With PBE, we obtain for GaV6Si (space group Pm-3) (-1.5% biaxial strain parallel to (001)) a near-Fermi-level density of states (DOS, window half-width ≈ 0.2 eV) of 1.468 states/eV per atom. With PBE+D4, we obtain for AlKF4 (space group Cmmm) (remark: doubtful) a harmonic mean of the directional hole effective masses of 2.699 mₑ. Calculations on AlGaN2 (space group P3m1) with PBE yield a c33 of 367.4 GPa, a c44 of 96.92 GPa, a polycrystalline Poisson's ratio ν (Hill average) of 0.246, an empirically predicted hardness HV of 16.91 GPa, an isotropic aggregate VP of 8.483 km/s and a transverse sound velocity vt of the polycrystalline aggregate of 4.923 km/s. With PBE, we obtain for GaIn3Sb4 (space group P-43m) (remark: doubtful) a lowest ω_opt(Γ) (< 0 if imaginary) of 34.27 cm⁻¹. Calculations on SiGe (space group R-3m) (+1% biaxial strain parallel to (0001)) with PET-MAD-S 1.6 (machine-learned potential) yield a lowest ω_opt(Γ) (< 0 if imaginary) of 80.91 cm⁻¹. With PBE, we obtain for Al4Co2MoW (space group Pmm2) (remark: not the ground state) a magnetic moment per atom of 0.15 μB/atom. Calculations on Bi2SeTe2 (space group Cm) with r2SCAN (remark: doubtful: it includes the strain energy of another functional's geometry) yield a ΔEf of -0.23 eV atom⁻¹. In experiments on Bi2SeTe2 (R-3m), the formation enthalpy is -102 kJ/mol (at 298 K, by electromotive force measurements). Calculations on LaYAl2O6 (space group Imm2) with HSE06@PBE yield a computed Eg^dir of 6.007 eV. Calculations on PtZrSe4 (space group P2/c) (-1% biaxial strain parallel to (100)) with PET-MAD-S 1.6+D3(BJ) (machine-learned potential) yield an E(ε) − E(0) of 1.287 meV atom⁻¹ and an average in-plane stress (tensile positive) of -0.909 GPa. With PBE+D3(BJ), we obtain for SnGa2Cd3O8 (space group Cm) (remark: doubtful) a harmonic mean of the directional hole effective masses of 3.299 mₑ. Calculations on MoWN2 (space group P3m1) (-3% biaxial strain parallel to (0001)) with r2SCAN yield a computed band gap Eg of 0.00 eV. With PBEsol, we obtain for NiAg2GeO4 (space group Pmm2) a volume of 11.7 Å^3/atom.